1. MgCdHgTe₃ [#8]: r²SCAN (remark: without LO-TO splitting) highest zone-center phonon frequency 247 cm-1
2. ZrPd₅ [#65]: r²SCAN (remark: without LO-TO splitting) highest zone-center phonon frequency 201 cm-1
3. Ba2Br5 [Ibam]: r²SCAN (remark: without LO-TO splitting) highest zone-center phonon frequency 151 cm-1
4. Ag₃Cd [#221]: HSE12 (remark: without LO-TO splitting) highest zone-center phonon frequency 148 cm-1
5. Ag₂Au₂SnPbO₄ [#5], under biaxial strain of +1% in the (001) plane, other dimensions fixed: GGA-PBEsol (remark: without LO-TO splitting) highest zone-center phonon frequency 525 cm-1
6. Ga₂AlN₂P [#156]: PET-OMAD-S (machine-learned potential) (remark: without LO-TO splitting) highest zone-center phonon frequency 627 cm-1
7. ZrFe₄Au [#216], -0.5% (001) biaxial strain: MACE-MPA-0 (machine-learned potential) (remark: without LO-TO splitting) highest zone-center phonon frequency 222 cm-1
8. δ-TaNO: GGA-PBEsol (remark: without LO-TO splitting) highest zone-center phonon frequency 782 cm-1; vs expt.: TaNO (P21/c): highest zone-centre phonon 835 cm⁻¹ (powder, Raman at ambient conditions)
9. Zn₄SSeTe₂ [#38]: r²SCAN (remark: without LO-TO splitting) highest zone-center phonon frequency 264 cm-1
10. calcium trisulfide [#41], under biaxial strain of -2.25% in the (001) plane, other dimensions fixed: r²SCAN (remark: without LO-TO splitting) highest zone-center phonon frequency 499 cm-1
11. CaClI [#12], +3% uniaxial strain parallel to [001]: SevenNet-l3i5+D3(BJ) (machine-learned potential) (remark: without LO-TO splitting) highest zone-center phonon frequency 223 cm-1
12. CaRuO₄ [#88], under biaxial strain of +1% in the (001) plane, other dimensions fixed: MACE-MPA-0 (machine-learned potential) (remark: without LO-TO splitting) highest zone-center phonon frequency 760 cm-1